Formula  Space group  System  Theory  Remark  Work function [eV]  experimental value
HfNbO4(010) slab  Pmmn  3.6 Å film  DFT-LDA  -  3.78  -
TiSb2  I4/mcm  (101) surface, 4.4 Å film  r²SCAN  -  4.60  -
Co2CSe(100) slab  Pmn21  5.6 Å film  GGA-PBE  -  4.99  -
TaCoSb(110) slab  F-43m  4.2 Å film  GGA-PBE  -  4.38  -
ordered Hf0.5Ti0.5Si2(010) slab  Amm2  3.6 Å film  PW91  -  4.51  -
TiS  -  (10-10) film, about 8 Å thick, with Te for the outermost S  GGA-PBE  -  3.99  -
MnP-type IrSi  Pnma  (100) surface, 11.1 Å film  GGA-PBEsol  -  5.03  IrSi (Pnma): work function 5.08 eV (photoemission in UHV)
4H-copper(0001) slab  P63/mmc  18.7 Å film  PBEsol+D3(BJ)  doubtful: the k-mesh, or the interpolation on it, may be too coarse  4.98  Cu (fcc, Fm-3m): work function 4.6 eV
TaNbCN(11-20) slab  P3m1  7.5 Å film  DFT-LDA  -  3.94  -
HfWO4(010) slab  Cmmm  7.0 Å film  r²SCAN  -  3.47  -
beta-LiPb(110) slab  Pm-3m  7.4 Å film  GGA-PBEsol  -  3.95  -
HfTiGe2Si2(110) slab  F222  6.5 Å film  GGA-PBEsol  -  4.64  -